Ti3GeC2 (P63/mmc): theory against experiment

Lattice constant c
- expt.: 17.764 Å (powder X-ray diffraction)
- calculated, SCAN: 17.75 Å
- calculated, HSE06+D3: 17.52 Å
- calculated, GGA-PBE: 17.9 Å
- calculated, optB88-vdW: 17.82 Å
- calculated, r²SCAN: 17.81 Å
- calculated, AM05: 17.7 Å
- calculated, r2SCAN+rVV10: 17.76 Å
- calculated, GGA-PBEsol: 17.71 Å
- calculated, revTPSS: 17.74 Å
- calculated, DFT-LDA: 17.54 Å
- calculated, PBE0: 17.77 Å
- calculated, HSE: 17.78 Å
- calculated, PBE+D3: 17.68 Å
- calculated, vdW-DF-cx: 17.71 Å

Transverse speed of sound
- expt.: 5.063 km/s (polycrystal, 96% dense, ultrasonic pulse-echo)
- expt.: 5.06 km/s (at room temperature, by ultrasonic pulse echo, on a polycrystal)
- calculated, r²SCAN: 5.04 km/s

Young's modulus
- expt.: 340 GPa (300 K, ultrasonic pulse echo)
- expt.: 323 GPa (ceramic)
- calculated, r²SCAN: 332 GPa
- calculated, MS2: 341 GPa
- calculated, HSE06+D3: 394 GPa
- calculated, optB88-vdW: 310 GPa
- calculated, DFT-LDA: 351 GPa
- calculated, rVV10: 298 GPa
- calculated, GGA-PBE: 310 GPa
- calculated, revPBE: 299 GPa
- calculated, vdW-DF3-opt2: 324 GPa
- calculated, GGA-PBEsol: 336 GPa
- calculated, revPBE+D3: 358 GPa
- calculated, PBE0: 342 GPa
- calculated, HSE: 350 GPa
- calculated, OFR2: 326 GPa

Band gap
- expt.: 0 eV (MAX phase, a metal, no gap)
- calculated, r²SCAN: 0.00 eV
- calculated, DFT-LDA: 0.00 eV
- calculated, HISS+SOC: 0.00 eV
- calculated, HSE: 0.00 eV
- calculated, GGA-PBE: 0.00 eV
- calculated, LDA (VWN): 0.00 eV
- calculated, PBEsol+DMFT: 0.00 eV
- calculated, WC: 0.00 eV
- calculated, r2SCAN+rVV10: 0.00 eV
- calculated, SCAN: 0.00 eV
- calculated, r2SCAN+SOC: 0.00 eV
- calculated, GGA-PBEsol: 0.00 eV
- calculated, optB88-vdW: 0.00 eV
- calculated, rSCAN: 0.00 eV

Resistivity at 300 K
- expt.: 28.6 μΩ cm (ceramic)
- expt.: 26 μΩ cm (295 K)
- expt.: 28 μΩ cm (MAX phase, 300 K, residual resistivity ratio 5.6)
- calculated, r²SCAN: 16.9 μΩ cm
- calculated, GGA-PBEsol: 15.35 μΩ cm

Density
- expt.: 5.55 g/cm³
- expt.: 5.6 g/cm³ (312 MAX phase)
- calculated, r2SCAN+rVV10: 5.45 g/cm³
- calculated, GGA-PBE: 5.366 g/cm³
- calculated, GGA-PBEsol: 5.536 g/cm³
- calculated, r²SCAN: 5.42 g/cm³